Computed values

According to HSE06@PBE, a (100)-oriented Ga2AlP3 surface [I-4m2, tetragonal] (film thickness 3.9 Å) has a computed smallest direct gap of 2.914 eV.
At the HSE06@PBE level, a (10-10)-oriented MgZnO2 surface [R-3m, rhombohedral] (film thickness 4.4 Å) shows a computed smallest direct gap of 2.525 eV. Experimentally, MgZnO2 (alloy, P63mc) has a band gap of 4.5 eV (film).
At the HSE06 level, BiSbS3 [Cm, monoclinic] shows a computed smallest direct gap of 1.242 eV.
At the HSE06@PBE level, NaInF4 [R-3m, rhombohedral] shows a computed smallest direct gap of 6.337 eV.
According to GLLB-SC, a (110)-oriented beta-GaN surface (film thickness 7.9 Å) has a computed smallest direct gap of 3.276 eV. Measurements on bulk GaN (zincblende, F-43m) find a band gap of 3.3 eV (0 K, direct).
According to rev-vdW-DF2, a freestanding sheet of WSeTe [P6_3mc, hexagonal] (2-layer stack) has a computed smallest direct gap of 0.857 eV.
At the PBEsol level, TeSe5 [C2, monoclinic] shows a computed smallest direct gap of 0.278 eV.
According to HSE06, a (111)-oriented diamond cubic Si surface [Fd-3m, cubic] (hydrogen-terminated film, 6.3 Å thick) has a computed smallest direct gap of 2.698 eV. In the lab, bulk Si (Fd-3m) shows a smallest direct gap of 3.4 eV (298 K, at Γ).
At the SCAN level, a (11-20)-oriented Sc3AlN4 surface [R-3m, rhombohedral] (film thickness 6.3 Å) shows a computed smallest direct gap of 1.869 eV.
According to PBEsol, a freestanding sheet of GeTiO3 [R-3, rhombohedral] (2-layer stack) has a computed smallest direct gap of 1.715 eV.
According to PBEsol+D3(BJ), 1T-SnSe2 [P-3m1] has a computed smallest direct gap of 1.031 eV. Experimentally, SnSe2 (P-3m1) has a smallest direct gap of 1.62 eV (CdI2 type (C6), direct transition, optical absorption).
According to HSE06@PBE, a (11-20)-oriented Ga2PAs surface [P3m1, trigonal] (film thickness 3.9 Å) has a computed smallest direct gap of 2.579 eV. As measured, GaP0.5As0.5 (alloy, F-43m) has a smallest direct gap of 2.04 eV (polycrystal, 1e+17 carriers per cm³, 300 K, electroreflectance).
According to HSE06@PBE, β-PtI2 [P21/c] has a computed smallest direct gap of 1.829 eV.
According to WC, a freestanding sheet of 4H-SnS2 (2-layer stack) has a computed smallest direct gap of 1.593 eV. Experimentally, bulk SnS2 (CdI2 type (C6), P-3m1) has a smallest direct gap of 2.88 eV (direct transition, optical absorption).
According to HSE06@PBE, a freestanding sheet of rhombohedral WS2 (2-layer stack) has a computed smallest direct gap of 2.383 eV. In the lab, bulk WS2 (3R, R3m) shows a smallest direct gap of 2.06 eV (77 K, A exciton transition energy, exciton binding not added).
At the LDA level, zincblende SiGe [F-43m, cubic] shows a computed smallest direct gap of 1.357 eV.
According to HSE03, a (10-10)-oriented wurtzite InP surface (film thickness 14.5 Å) has a computed smallest direct gap of 1.403 eV. When InP (P63mc) is measured, the band gap is 1.42 eV (nanostructure, 300 K, photoluminescence).
At the HSE06@PBE level, a (010)-oriented M'-type YTaO4 surface (film thickness 16.3 Å) shows a computed smallest direct gap of 6.173 eV. Measurements on bulk YTaO4 (C2/c) find a band gap of 5.0 eV (transmittance).
At the PBE0@PBE level, orthorhombic ZnSb [Pbca] shows a computed smallest direct gap of 1.526 eV.
According to HSE06@PBE, a sheet of gamma-GaSe [R3m] (1 layer) has a computed smallest direct gap of 2.958 eV. Measurements on GaSe (R3m) find a band gap of 2.3 eV (film, doped, 3 layers, 77 K, Scanning tunnelling spectroscopy).
At the PBE+D3 level, the (100) surface of Mg3H2Cl4 [I4/mmm] (14.6 Å film) shows a computed smallest direct gap of 4.125 eV.
At the HSE06@PBE level, wurtzite ZnTe shows a computed smallest direct gap of 1.985 eV. Experiment gives ZnTe (P63mc) a band gap of 2.3 eV (nanostructure, micro-photoluminescence of single nanowires at room temperature).
At the WC level, the (11-20) surface of Sn2SiGe3 [P3m1] (8.5 Å film, hydrogen-capped) shows a computed smallest direct gap of 1.003 eV.
According to RPBE, ScInGaN3 [P3m1, trigonal] has a computed smallest direct gap of 1.937 eV.